Experimentally, SeSn (Pnma) has a formation enthalpy of -83.27 kJ/mol (298 K, Knudsen effusion mass spectrometry). We ran DFT-LDA on α-SeSn and found that its formation energy per atom is -0.39 eV/atom.
When LuO₆Pb₂V (P4/mmm, no. 123) is calculated with AM05 (remark: doubtful: it includes the strain energy of another functional's geometry), the formation energy per atom is -2.10 eV/atom.
We ran GGA-PBE on Bi₂Pt₃Se₂ (I2₁3, no. 199) (+1% uniaxial strain along [110]) and found that its mass density is 11.79 g/cc, its mean NN distance is 2.570 Å, its minimum first-shell distance around Pt is 2.462 Å, its longest Pt bond length in the first coordination shell is 2.467 Å and its mean transverse normal strain is -0.413 %.
As measured, unstrained HgSe (F-43m) has a band gap of 0.0 eV (zero-gap material). We ran AM05 on cinnabar-type HgSe (+4.5% biaxial strain in the (10-10) plane) and found that its theoretical bandgap energy is 0.68 eV.
We ran r2SCAN meta-GGA on Pb2SnTiO6 (P4/mmm) and found that its theoretical bandgap energy is 2.21 eV.
We ran WC on RuO2 (Fm-3m) (remark: doubtful: it includes the strain energy of another functional's geometry) and found that its structural energy difference relative to the Pa3̄ form is 121.4 meV/atom.
We ran r2SCAN meta-GGA on BaSrTi2O6 (Cm) (+1.5% shear strain between [100] and [010]) (remark: doubtful) and found that its harmonic average of the effective mass of holes over crystal directions is 1.241 m_0.
We ran GGA-PBEsol on Al₂GaIn₃Sb₆ (Cm, no. 8) (+0.8% biaxial strain in the (100) plane) and found that its longest Ga bond length in the first coordination shell is 2.722 Å and its strain component in the direction normal to (100) is -0.520 %.
We ran MACE-MPA-0+D3(BJ) (machine-learned potential) on AlTaO4 (I-4m2) and found that its formation energy per atom is -3.07 eV/atom.
We ran GGA-PBE on Au₄NaSb₂ (R3̄m, no. 166) and found that its V/N is 23.4 Å^3/atom.
We ran HSE06 hybrid DFT on Cr₂KLaO₆ (P4/mmm, no. 123) (at 4 GPa) and found that its largest local spin magnetic moment μ_spin is 1.745 μ_B.
When CsCl-type CuSc is calculated with DFT-LDA, the D(E) averaged from about 0.2 eV below to about 0.2 eV above EF is 0.652 states/eV per atom and the mean magnitude of the group velocity on the Fermi surface is 4.993 10⁵ m/s.
We ran PET-OMat-S (machine-learned potential) on Al₄AsSb₃ (P4̄3m, no. 215) and found that its Hill-averaged shear modulus GH is 30.12 GPa, its E_Hill is 75.65 GPa, its C11 is 79.36 GPa, its C12 is 37.83 GPa and its C44 is 38.64 GPa.
When GaAlN2 (P3m1) is calculated with r2SCAN+D4, the V/N is 10.8 Å^3/atom.
We ran DFT-LDA on CGeSi₄ (P3m1, no. 156) (-2% biaxial strain in the (0001) plane) and found that its D(E) averaged from about 0.2 eV below to about 0.2 eV above EF is 0.163 states/eV per atom.
We ran GGA-PBE on a sheet of MoTe2 (+3% biaxial strain in its plane) (remark: doubtful) and found that its D(E) averaged from about 0.2 eV below to about 0.2 eV above EF is 0.238 states/eV per atom.